{"formula": "cubic LuEu4Hg24", "sg": "I-43m, no. 217", "xc": "PBE+U", "energy of formation [eV per atom]": -0.2}
{"formula": "ZnSiN2", "sg": "R3m", "xc": "PET-MAD-S 1.6 (machine-learned potential)", "lowest optical phonon at the zone centre (negative if imaginary) [cm⁻¹]": 181.3}
{"formula": "trigonal Te", "experiment": "highest zone-centre phonon 140 cm⁻¹ (trigonal, 300 K, Raman scattering)", "xc": "PBE+D3(BJ)", "remark": "without LO-TO splitting", "top optical phonon [cm⁻¹]": 127}
{"formula": "TiGe", "sg": "F-43m", "case": "on the lattice of SnGe", "xc": "MACE-MPA-0 (machine-learned potential)", "remark": "without LO-TO splitting", "top optical phonon [cm⁻¹]": 183}
{"formula": "hexagonal SiO2", "sg": "P6_522, no. 179", "case": "-0.75% uniaxial strain parallel to [0001]", "experiment": "unstrained SiO2 (P3221): volume 12.56 Å³/atom (diffraction)", "xc": "PET-MAD-S 1.6 (machine-learned potential)", "volume [Å³ per atom]": 18}
{"formula": "Sn2S3Se", "sg": "Imm2", "case": "+0.75% biaxial strain in the (001) plane", "xc": "r²SCAN", "longest distance from Sn to its first shell of neighbours [Å]": 2.709, "strain normal to the (001) plane [%]": -0.671}
{"formula": "trigonal GaAl3N4", "sg": "P3m1, no. 156", "case": "ε_biax = -0.5% in the (0001) plane", "xc": "GGA-PBEsol", "lowest optical phonon at the zone centre (negative if imaginary) [cm⁻¹]": 128.5, "mean electronic relative permittivity": 4.822}
{"formula": "InGaPAs", "sg": "R3m", "xc": "GGA-PBE", "calculated band gap [eV]": 0.2}
{"formula": "W2MoS6O3", "sg": "Cmmm", "xc": "GGA-PBEsol", "longest distance from O to its first shell of neighbours [Å]": 1.885}
{"formula": "NbTiMo2", "sg": "Fm-3m", "xc": "PET-MAD-S 1.6 (machine-learned potential)", "lowest optical phonon at the zone centre (negative if imaginary) [cm⁻¹]": 151.6}
{"formula": "orthorhombic Ge4Si", "sg": "Imma, no. 74", "case": "ε_biax = -0.75% in the (010) plane", "xc": "Tersoff (force field)", "energy relative to the unstrained cell [meV/atom]": 1.439, "mean in-plane stress, positive in tension [GPa]": -1.412}
{"formula": "SiGe", "sg": "Pmma", "case": "+1% biaxial strain in the (001) plane", "xc": "PET-OMat-S (machine-learned potential)", "lowest optical phonon at the zone centre (negative if imaginary) [cm⁻¹]": 104.0}
{"formula": "Mn3Ni3SbP2", "sg": "P-6", "case": "on the lattice of Mn3Ni3AsP2", "xc": "DFT-LDA", "net moment [μB per atom]": 0.8}
{"formula": "orthorhombic ZrHfGe2", "sg": "Immm, no. 71", "xc": "PET-OMat-S (machine-learned potential)", "remark": "without LO-TO splitting", "top optical phonon [cm⁻¹]": 240}
{"formula": "cubic BaTiO3", "case": "ε_biax = -2% in the (001) plane", "xc": "PET-OMat-S (machine-learned potential)", "lowest optical phonon at the zone centre (negative if imaginary) [cm⁻¹]": -281.6}
{"formula": "LiMo3S6", "sg": "P-3m1", "xc": "DFT-LDA", "density of states within about 0.2 eV of the Fermi level [states/eV per atom]": 0.561}
{"formula": "monoclinic Mg3Zn5O8", "sg": "Pm, no. 6", "case": "under +1.5% shear between [001] and [010]", "xc": "PBEsol+D3", "energy relative to the unstrained cell [meV/atom]": 0.302, "shear stress [GPa]": 0.550}
{"formula": "orthorhombic InGaAlP3", "sg": "Imm2, no. 44", "xc": "GGA-PBE", "calculated smallest direct gap [eV]": 1.317}
{"formula": "orthorhombic SnGe3O8", "sg": "Immm, no. 71", "case": "+1.6% uniaxial strain parallel to [010]", "xc": "GLLB-SC", "mean electron mass [electron masses]": 0.26}
{"formula": "trigonal Al4TeSeS2", "sg": "P3m1, no. 156", "case": "+1.5% uniaxial strain parallel to [1-100]", "xc": "r2SCAN+rVV10", "calculated band gap [eV]": 0.5}
{"formula": "Ag5CuSn2", "sg": "Pmm2", "xc": "GGA-PBE", "density of states within about 0.2 eV of the Fermi level [states/eV per atom]": 0.290}
{"formula": "monoclinic RuMn3O8", "sg": "Pm, no. 6", "case": "+0.8% uniaxial strain parallel to [100]", "xc": "MS2", "remark": "not the ground state", "density of states within about 0.4 eV of the Fermi level [states/eV per atom]": 0.172, "spin polarisation near the Fermi level [%]": -1.80, "largest spin moment on one atom [μB]": 2.710}
{"formula": "WZ InP", "experiment": "InP (F-43m): volume 25.41 Å³/atom (diffraction)", "xc": "PBEsol+D3(BJ)", "volume [Å³ per atom]": 25}
{"formula": "rhombohedral Sn3GeTe3Se", "sg": "R3m, no. 160", "case": "ε_biax = -1% in the (0001) plane", "xc": "GGA-PBEsol", "lattice constant a [Å]": 8.569, "lattice constant c [Å]": 10.99, "density [g/cm³]": 6.350, "mean distance to the nearest neighbour [Å]": 2.840, "shortest distance from Sn to its first shell of neighbours [Å]": 2.839, "longest distance from Sn to its first shell of neighbours [Å]": 3.325}
{"formula": "ZrV5CN5", "sg": "P3m1", "case": "-1% biaxial strain in the (0001) plane", "xc": "AM05", "calculated band gap [eV]": 0.0}
{"formula": "orthorhombic VSnS4", "sg": "Cmmm, no. 65", "xc": "PET-OMat-S (machine-learned potential)", "lowest optical phonon at the zone centre (negative if imaginary) [cm⁻¹]": -42.84}
{"formula": "calcite-type InBO3", "sg": "R-3c, no. 167", "case": "(10-10) in-plane biaxial strain of -4.5%, no out-of-plane cell relaxation", "experiment": "unstrained InBO3 (calcite type, R-3c): band gap 5.3 eV (powder)", "xc": "HSE06@PBE", "calculated band gap [eV]": 5.4}
{"formula": "cubic Hf3InN4", "sg": "Pm-3m, no. 221", "xc": "AM05", "density of states within about 0.2 eV of the Fermi level [states/eV per atom]": 0.317}
{"formula": "rhombohedral Al2AsSb", "sg": "R3m, no. 160", "case": "ε_biax = -0.75% in the (0001) plane", "xc": "DFT-LDA", "lattice constant a [Å]": 4.131, "lattice constant c [Å]": 20.52, "density [g/cm³]": 4.117, "mean distance to the nearest neighbour [Å]": 2.496, "shortest distance from Al to its first shell of neighbours [Å]": 2.448, "longest distance from Al to its first shell of neighbours [Å]": 2.643}
{"formula": "hexagonal TaSnS2Te2", "sg": "P-6m2, no. 187", "xc": "PBE+D3(BJ)", "density of states within about 0.2 eV of the Fermi level [states/eV per atom]": 0.567}
{"formula": "tetragonal Sr2HfRuO6", "sg": "I4/m, no. 87", "case": "-1.2% uniaxial strain parallel to [110]", "xc": "GGA-PBE", "net moment [μB per atom]": 0.2}
{"formula": "AuAgSn8", "sg": "C222", "case": "on the lattice of AuCuSn8", "xc": "optB88-vdW", "remark": "doubtful", "density of states within about 0.2 eV of the Fermi level [states/eV per atom]": 0.474}